## tetragonal RhSi5U (P4/mmm)
HSE06 results
density of states within about 0.2 eV of the Fermi energy: 0.409 states/eV per atom

## tetragonal Cd4MnRh2 (P4/mmm), with the lattice vectors of MnRh2Ga4
SevenNet-l3i5 (machine-learned potential) results
incompressibility: 185 GPa

## orthorhombic Cd4MgPbSe4Te2 (Pmm2), pressure: 3 GPa
HSE06 results
cell volume per atom: 30.4 Å³ per atom

## wurtz-kesterite Cu2S4SiZn, under biaxial strain of -4.5% in the (001) plane
HSE06 results
computed smallest direct gap: 2.971 eV
strain-induced change in total energy: 34.42 meV atom⁻¹
average in-plane stress (tensile positive): -5.871 GPa
experimental value: unstrained Cu2S4SiZn (wurtz-stannite, Pmn21): smallest direct gap 3.39 eV (single crystal, E perpendicular to c, extrapolated to 0 K, piezoreflectance)

## monoclinic As2MoP2W (Cm)
r²SCAN results
unit-cell edge length a: 11.50 angstrom
unit cell dimension b: 3.215 angstrom
c: 5.146 angstrom
theoretical density: 8.580 g cm⁻³
mean nearest-neighbour (NN) spacing: 2.354 angstrom
β angle of the conventional unit cell: 90.05 °

## rhombohedral Co2Ga4Sc (R-3m), with the lattice vectors of ScIr2Ga4
r2SCAN+rVV10 results
density of states within about 0.2 eV of the Fermi energy: 0.595 states/eV per atom

## hexagonal AsAuCa (P-6m2)
PET-OMAD-S (machine-learned potential) results
remark: without LO-TO splitting
highest Γ-point phonon frequency: 195 cm⁻¹

## monoclinic As2C2F12N2Te4 (P2_1/c), pressure: 1 GPa
LDA results
remark: doubtful
hole effective mass m_h* harmonically averaged over directions: 3.171 m_0

## orthorhombic B4Ta3 (Immm)
optB88-vdW results
density of states within about 0.2 eV of the Fermi energy: 0.266 states/eV per atom

## tetragonal Br4Ge (I-42m), pressure: 3 GPa
LDA results
computed band gap: 2.51 eV

## rhombohedral Cl3Co (R-3)
rev-vdW-DF2 results
stiffness matrix element C33: 29.11 GPa
stiffness matrix element C44: 6.09 GPa
Poisson's ratio (Hill): 0.263

## tetragonal CrPPt5 (P4/mmm), parallel spin alignment
LDA results
density of states within about 0.4 eV of the Fermi energy: 0.736 states/eV per atom
degree of spin polarisation around E_F: 72.27 %
max. atomic spin moment m_s: 2.833 μ_B

## monoclinic IrPdPt2Si4 (Pm), -2.4% strain applied along the [001] axis
PET-OMAD-S (machine-learned potential) results
cell volume per atom: 14.5 Å³ per atom

## monoclinic Ag2AuF6Ga (C2/m)
LDA results
computed band gap: 0.78 eV

## tetragonal O8PSc2V (I-4m2)
HSE06 results
computed smallest direct gap: 4.528 eV
hole effective mass m_h* harmonically averaged over directions: 5.393 m_0
experimental value: ScV0.5P0.5O4 (alloy, I41/amd): band gap 3.46 eV (295 K, diffuse reflectance)

## orthorhombic AuCoCuSn (Ama2)
PET-OMat-S (machine-learned potential) results
remark: without LO-TO splitting
highest Γ-point phonon frequency: 202 cm⁻¹